[PBE+D3(BJ)] Ga3P2As (Imm2, #44): hole mass (harmonic mean over directions) = 0.198 m_e
[PET-OMAD-S (machine-learned potential)] ZrMoCN (P4/mmm, #123): shear modulus (Hill average) = 137.6 GPa, Young's modulus (Hill average) = 349.6 GPa, elastic constant C11 = 504.6 GPa, elastic constant C12 = 234.4 GPa, elastic constant C13 = 95.55 GPa, elastic constant C33 = 454.3 GPa
[r2SCAN] NiCu (P-6m2, #187), at 5 GPa (remark: doubtful): density of states within about 0.2 eV of the Fermi level = 0.766 states/eV per atom, spin polarisation near the Fermi level = -48.31 %, largest spin moment on one atom = 0.343 μB
[PET-OMat-S (machine-learned potential)] GaB3SbN3 (R3m, #160): elastic constant C44 = 12.11 GPa, Poisson's ratio (Hill average) = 0.291
[PBEsol] Pt7Ir (Cmmm, #65): lattice constant a = 5.531 Å, lattice constant b = 11.04 Å, lattice constant c = 3.906 Å, density = 21.69 g/cm³, mean distance to the nearest neighbour = 2.740 Å, shortest distance from Pt to its first shell of neighbours = 2.733 Å
[PBEsol] Ga2TeSe (Fmmm, #69), +0.5% biaxial strain in the (001) plane (remark: doubtful: the gap is so narrow that the bands may be crossed or inverted): calculated smallest direct gap = 0.034 eV [measured: GaTe0.5Se0.5 (alloy, monoclinic, C2/m): band gap = 1.8 eV (nanostructure, photoluminescence)]
[PBEsol] Mg4Cl5F3 (P-43m, #215): volume = 16.8 Å³/atom
[PET-OMat-S (machine-learned potential)] Sn2Co (I4/mcm, #140), +1.5% biaxial strain in the (001) plane: volume = 19.0 Å³/atom [measured: unstrained Sn2Co (I4/mcm): volume = 18.42 Å³/atom (diffraction)]
[PBE+D2] In8Te3Se3S2 (P3m1, #156) (remark: doubtful: the gap is so narrow that the bands may be crossed or inverted): calculated band gap = 0.08 eV
[PBEsol] TiSi3O8 (C2/m, #12): lowest optical phonon at the zone centre (negative if imaginary) = 123.8 cm⁻¹, mean electronic relative permittivity = 4.585, long-wavelength refractive index (mean over directions) = 2.141
[PET-OMAD-S+D3(BJ) (machine-learned potential)] ZrMgCSe (P3m1, #156): shear modulus (Hill average) = 13.81 GPa, Young's modulus (Hill average) = 37.93 GPa, elastic constant C11 = 65.00 GPa, elastic constant C12 = 31.64 GPa, elastic constant C13 = 43.23 GPa, elastic constant C33 = 98.35 GPa
[PBE] olivine MnLiPO4 (remark: not the ground state): largest spin moment on one atom = 4.556 μB [measured: ordered moment = 4.29 μB (olivine, for Mn)]
[r2SCAN+rVV10] TaSi2C3 (P3m1, #156): volume = 10.9 Å³/atom
[PBEsol] NiIrW2 (Pmm2, #25): density of states within about 0.2 eV of the Fermi level = 0.684 states/eV per atom, mean Fermi velocity = 4.181 10⁵ m/s
[PBEsol+SOC] InAlSb2 (Cm), -0.5% biaxial strain in the (100) plane: calculated band gap = 0.00 eV
[optB88-vdW] Ga3B3N4Sb2 (P3m1, #156): calculated band gap = 0.00 eV
[MS2] SnTi2WS8 (C2/m, #12), +2% uniaxial strain along [001], other dimensions held: density of states within about 0.4 eV of the Fermi level = 0.367 states/eV per atom
[MACE-MPA-0 (machine-learned potential)] ZnZrSi (P-62m, #189): formation energy = -0.52 eV/atom
[PET-OMat-S (machine-learned potential)] CdEuSTe (R3m, #160): elastic constant C11 = 44.14 GPa, elastic constant C12 = 54.19 GPa, elastic constant C13 = 30.22 GPa, elastic constant C33 = 60.17 GPa, elastic constant C44 = -3.46 GPa
[PET-MAD-S 1.6+D3(BJ) (machine-learned potential)] GaInS2 (P63mc, #186): bulk modulus = 35 GPa
[r2SCAN] Nb2CoHg2O8 (C2/c, #15): largest spin moment on one atom = 2.690 μB
[LDA] Sn6C5 (C2/m): density of states within about 0.4 eV of the Fermi level = 0.298 states/eV per atom
[revPBE] SnHfSeS3, sheet, +1.6% uniaxial strain in its plane, at right angles to a shortest lattice vector: electron effective mass = 0.36 m_e
[PBEsol] Al3InN4 (P3m1, #156): lowest optical phonon at the zone centre (negative if imaginary) = 93.96 cm⁻¹, mean electronic relative permittivity = 5.369
[PBE] PbYPSe (P4/mmm, #123), on the lattice of YPbPS: elastic constant C44 = 21.43 GPa, Poisson's ratio (Hill average) = 0.282, longitudinal speed of sound in a polycrystal = 4.512 km/s, transverse speed of sound in a polycrystal = 2.485 km/s, elastic Debye temperature = 283.3 K
[PET-MAD-S 1.6 (machine-learned potential)] Sr2KAsBr2 (P-6m2, #187): formation energy = -1.87 eV/atom
[PBE] rock-salt ScN (Fm-3m), +2.25% shear strain between [001] and [110] (remark: without LO-TO splitting): highest zone-center phonon = 287 cm-1 [measured: ScN (Fm-3m): highest zone-centre phonon = 340.7 cm⁻¹ (film, spectroscopic ellipsometry)]
[rigid-ion Morse (force field)] Mg2TiGeO6 (R3), +0.5% uniaxial strain along [0001]: energy relative to the unstrained cell = 0.202 meV/atom, uniaxial stress, positive in tension = 1.267 GPa
[r2SCAN] ZrTa4N5 (P-6m2, #187): density of states within about 0.2 eV of the Fermi level = 0.209 states/eV per atom
[PBEsol] Ga2InP2Sb (I-4m2, #119): lowest optical phonon at the zone centre (negative if imaginary) = 59.68 cm⁻¹
[r2SCAN] GaScIn2O6 (P-6m2, #187), on the lattice of In2ScAlO6: elastic constant C33 = 303.7 GPa, elastic constant C44 = 84.14 GPa, Poisson's ratio (Hill average) = 0.339, longitudinal speed of sound in a polycrystal = 6.989 km/s, transverse speed of sound in a polycrystal = 3.448 km/s, elastic Debye temperature = 505.4 K
[r2SCAN] La4LuSc3O12 (P-1): electron effective mass = 1.44 m_e